Calculated properties

| Compound | Space group | System | Method | Remark | Result | experiment |
|---|---|---|---|---|---|---|
| TaPd6Sb | P4/mmm | - | LDA (VWN) | - | density of states N(E) averaged over approximately E_F ± 0.2 eV 0.531 states/eV per atom | - |
| Sc3GaAlN5 | I4mm | - | LDA | - | mean atomic volume 10.1 Å3/atom | - |
| HfZr2SnC4 | P3m1 | - | PBEsol | - | mean atomic volume 15.9 Å3/atom | - |
| PtPdNi4 | F-43m | on the lattice of MnPdNi4 | PBEsol+DMFT | - | theoretical band gap E_g 0.00 eV | - |
| Hf2ZrTi3Al6 | C2/m | - | WC | - | density of states N(E) averaged over approximately E_F ± 0.4 eV 0.821 states/eV per atom | - |
| BaZn2AlGe | Imm2 | - | PBEsol | - | density of states N(E) averaged over approximately E_F ± 0.2 eV 0.290 states/eV per atom; shear modulus (VRH average) 40.52 GPa; VRH-averaged elastic modulus E 98.87 GPa; intraband plasma frequency ω_p (isotropic average) 3.875 eV; ρ_0λ averaged over transport directions 23.61 10⁻¹⁶ Ω m²; Hill-averaged Poisson ratio 0.220 | - |
| HfZr2Pt3Ga3 | Amm2 | - | r2SCAN+rVV10 | doubtful: it includes the strain energy of another functional's geometry | E_f -1.07 eV/atom | - |
| Mg2Y | Fd-3m | - | LDA | - | E_f -0.08 eV/atom | Mg2Y (P63/mmc): formation enthalpy = -36.01 kJ/mol (calorimetry) |
| LaAuAl | Imm2 | - | PBEsol | - | bulk modulus B 78 GPa | - |
| YGaAl3N5 | Imm2 | - | r2SCAN | - | lattice parameter a 3.229 Å; b 3.229 Å; length of lattice vector c 22.91 Å; calculated density 4.304 g/cm3; nearest-neighbor distance averaged over all atoms 1.950 Å; shortest center-to-vertex distance in the Y coordination polyhedron 2.205 Å | - |
| NaMgBN2 | I-4m2 | - | PBEsol | doubtful; without LO-TO splitting | ω_max(Γ) 1688 cm-1 | - |
| Hg2Te2Se3S | Cm | biaxial ε_∥ = +1.5%, (001) plane | rVV10 | - | lowest optical phonon frequency at Γ (imaginary shown as negative) -48.34 cm-1 | - |
| Li3InAl2Te6 | I-4 | - | PBEsol | - | ε_s 9.0 | - |
| Sc3HfAl8 | P3m1 | - | AM05 | - | density of states N(E) averaged over approximately E_F ± 0.4 eV 0.542 states/eV per atom | - |
| ScCuSe2 | C2/m | - | LDA | doubtful: it includes the strain energy of another functional's geometry | E_f -1.12 eV/atom | - |
| ScZrSi4 | F-43m | - | LDA | - | mean atomic volume 14.8 Å3/atom | - |